Computed values

compound  space group  observed  functional  volume [Å³/atom]
Sc2MoC3  #55  -  DFT (r2SCAN)  12.0
Li2NH  #62  -  DFT (r2SCAN)  8.0
La4Cu3MoO12  #11  La4Cu3MoO12 (Pm): volume 14.90 Å³/atom (153 K, diffraction)  DFT (r2SCAN)  14.9
C11H18O3  P21  -  r2SCAN+rVV10  8.3
Li3Co4O8  #166  -  r2SCAN+U  8.6
HfAu3  #139  -  DFT (r2SCAN)  18.0
Zr2MoGe2  #127  -  DFT (r2SCAN)  17.9
Cs6Br2Cl3F  #12  -  r2SCAN+rVV10  40.6
FeNi3Ge  #15  -  DFT (r2SCAN)  11.4
Sc4Cu2GaAl  #166  -  DFT (r2SCAN)  18.2
Nb14AlSn  #123  -  DFT (r2SCAN)  18.1
KReO4  I41/a  volume 16.92 Å³/atom (diffraction)  DFT (r2SCAN)  16.9
Ce2TiReN6  P21/c  -  DFT (r2SCAN)  11.8
K4Pa3TaN8  R-3m  -  DFT (r2SCAN)  16.8
CaLaAgAu  #216  -  DFT (r2SCAN)  25.6
C13H19NO5  #4  -  r2SCAN+rVV10  8.4
La4AsS3  #221  -  r2SCAN+rVV10  26.3
K6EuI8  #225  -  r2SCAN+rVV10  45.3
La4Rh2Ag  #9  -  DFT (r2SCAN)  27.4
Cu2NiTe3  P21/m  -  r2SCAN+rVV10  21.5
La8Co3Ir2  C2/m  -  DFT (r2SCAN)  29.3
V6NiRh  #200  -  DFT (r2SCAN)  12.9
Y4Ru2CuZn  #166  -  DFT (r2SCAN)  20.4
CdTi(PO4)2  #12  -  DFT (r2SCAN)  12.1
Pt3In2Bi  #63  -  DFT (r2SCAN)  21.1
Sr5Rh14B10  #69  volume 13.74 Å³/atom (diffraction)  DFT (r2SCAN)  13.8
CaCu8As4  #87  -  DFT (r2SCAN)  15.6
LaYAl  #187  -  DFT (r2SCAN)  28.7
Sr3AtO6  #148  -  DFT (r2SCAN)  17.5
Ni3Pt2Au  #123  -  DFT (r2SCAN)  13.4
NaIn2MoF8  #12  -  r2SCAN+U  15.7
Gd2Ag  I4/mmm  -  DFT (r2SCAN)  27.3